When Mg2Cd2Zn2SO5 (space group C2) is calculated with HSE06 hybrid DFT, the calculated minimum vertical band gap is 1.930 eV. When cubic Na2BiIO6 (space group Fm-3m) is calculated with DFT-LDA, the calculated minimum vertical band gap is 0.784 eV. We ran r²SCAN+D3(BJ)+SOC on monoclinic ordered AlP0.4As0.6 (space group Cm) and found that its calculated minimum vertical band gap is 2.182 eV. We ran HSE06 hybrid DFT on orthorhombic TaNbSb2O10 (space group Amm2) and found that its calculated minimum vertical band gap is 4.996 eV, its G_VRH is 32.57 GPa, its E_VRH is 86.88 GPa, its Poisson's ratio (Voigt–Reuss–Hill average) is 0.334, its longitudinal wave speed cL in a polycrystal is 5.227 km/s and its aggregate shear-wave velocity VS is 2.611 km/s. We ran r2SCAN meta-GGA on triclinic Li2CdGeSe2S2 (space group P1) and found that its calculated minimum vertical band gap is 2.622 eV. We ran HSE06 hybrid DFT on orthorhombic Sc4GaAs5 (space group Imm2) and found that its calculated minimum vertical band gap is 2.064 eV. When rhombohedral SiCl3 (space group R-3) (external pressure of 8 GPa) is calculated with RS-DDH, the calculated minimum vertical band gap is 7.302 eV. When tetragonal Rb2KTcO4 (space group I-4) (external pressure of 2.5 GPa) is calculated with HSE06 hybrid DFT, the calculated minimum vertical band gap is 2.702 eV. We ran HSE06 hybrid DFT on tetragonal CaRuO4 (space group I41/a) and found that its calculated minimum vertical band gap is 2.210 eV and its largest atomic spin magnetic moment is 0.949 Bohr magnetons. We ran DFT-LDA on tetragonal ordered BeS0.5Se0.5 (space group P-4m2) and found that its calculated minimum vertical band gap is 2.588 eV. When Cu2YGaSe4 (space group I-42m) is calculated with GGA-PBEsol, the calculated minimum vertical band gap is 1.048 eV. We ran GGA-PBEsol on orthorhombic Ag2GeS2Te (space group Cmc21) and found that its calculated minimum vertical band gap is 0.316 eV. Experimentally, Mg0.5Zn0.5O (alloy, P63mc) has a band gap of 4.5 eV (film). We ran DD-r²SCANH on trigonal ordered Mg0.5Zn0.5O (space group P-3m1) ([0001] axis strained by +1%, remaining dimensions unchanged) and found that its calculated minimum vertical band gap is 4.727 eV. As measured, Ga0.4Al0.6N (alloy, P63mc) has a band gap of 5.0 eV (film, 10 K, band-edge photoluminescence peak). When tetragonal ordered Ga0.4Al0.6N (space group I4/mmm) (shear strain of +3.6% between the [110] and [001] directions) is calculated with GGA-PBEsol, the calculated minimum vertical band gap is 2.569 eV. As measured, unstrained BaNb2O6 (C2221) has a band gap of 3.77 eV (powder, diffuse reflectance). We ran optB88-vdW on monoclinic BaNb2O6 (space group C2/m) ([001] axis strained by -2.4%, remaining dimensions unchanged) and found that its calculated minimum vertical band gap is 3.328 eV. We ran GGA-PBEsol on KLiCdS2 (space group I-4m2) and found that its calculated minimum vertical band gap is 1.854 eV. In experiments on CdSnP2 (I-42d), the band gap is 1.16 eV (chalcopyrite, 300 K, direct, undoped). We ran r²SCAN+D3(BJ) on chalcopyrite CdSnP2 and found that its calculated minimum vertical band gap is 0.857 eV. We ran HSE12 on CdPb3Se2STe (space group Cm) and found that its calculated minimum vertical band gap is 2.205 eV. When Ba2PdSe (space group R-3m) is calculated with HSE06 hybrid DFT, the calculated minimum vertical band gap is 1.184 eV. When orthorhombic BeCd2Zn2Te5 (space group Imm2) is calculated with r²SCANh, the calculated minimum vertical band gap is 2.203 eV. When tetragonal CsKNa2Te2 (space group P4mm) ((110) plane strained biaxially by +2.4%, remaining dimensions unchanged) is calculated with DD-RSH-CAM, the calculated minimum vertical band gap is 3.406 eV. When tetragonal NaK2Cl3 (space group I4/mmm) is calculated with HSE06 hybrid DFT, the calculated minimum vertical band gap is 6.208 eV. When tetragonal Zn2SnSiAs4 (space group I-42m) (external pressure of 1.5 GPa) is calculated with HSE06 hybrid DFT, the calculated minimum vertical band gap is 0.835 eV. When tetragonal Be2CdHgTe4 (space group I-4) is calculated with LAK, the calculated minimum vertical band gap is 1.627 eV. In the lab, Ta2O5 (Amm2) at ambient pressure shows a band gap of 4.0 eV (powder, diffuse reflectance). We ran r2SCAN meta-GGA on orthorhombic Ta2O5 (space group Cmmm) (external pressure of 6 GPa) and found that its calculated minimum vertical band gap is 3.340 eV. We ran HLE17 on Fr2CdH4 (space group I4/mmm) (+1.8% shear strain between [001] and [110]) and found that its calculated minimum vertical band gap is 3.286 eV. Experimentally, In0.5Al0.5N (alloy, wurtzite, P63mc) has an optical gap of 2.56 eV (film, sputtered on sapphire, degenerate n-type 10^20-10^21 cm-3, Burstein-Moss shifted). When rhombohedral ordered In0.5Al0.5N (space group R-3m) (biaxial ε∥ = +1.6%, (11-20) plane) is calculated with HSE06 hybrid DFT, the calculated minimum vertical band gap is 3.212 eV. In the lab, MgO2 (Pa-3) shows an optical gap of 4.41 eV (nanostructure, UV-Vis absorption). When cubic MgO2 (biaxial ε∥ = -1.5%, (001) plane) is calculated with HSE06 hybrid DFT, the calculated minimum vertical band gap is 6.737 eV, the E_strain is 4.084 meV/atom and the mean biaxial stress (tension positive) is -4.753 GPa. In experiments on unstrained MgTiO3 (R-3), the band gap is 3.7 eV (298 K). We ran PBEsol+U on LiNbO3-type MgTiO3 (space group R3c) (-1.5% uniaxial strain along [0001], other dimensions held) and found that its calculated minimum vertical band gap is 3.897 eV. When unstrained SiO2 (P42/mnm) is measured, the optical gap is 8.75 eV (single crystal, 290 K, optical absorption threshold). We ran EV93 on alpha-quartz SiO2 (space group P3221) (+2.25% shear strain between [1-100] and [0001]) and found that its calculated minimum vertical band gap is 6.701 eV. We ran WC on trigonal AgTl2GaF6 (space group P-3m1) and found that its calculated minimum vertical band gap is 3.197 eV. When tetragonal ordered CdSe0.5Te0.5 (space group P-4m2) ([001] axis strained by -2.25%, remaining dimensions unchanged) is calculated with PBE0, the calculated minimum vertical band gap is 1.832 eV.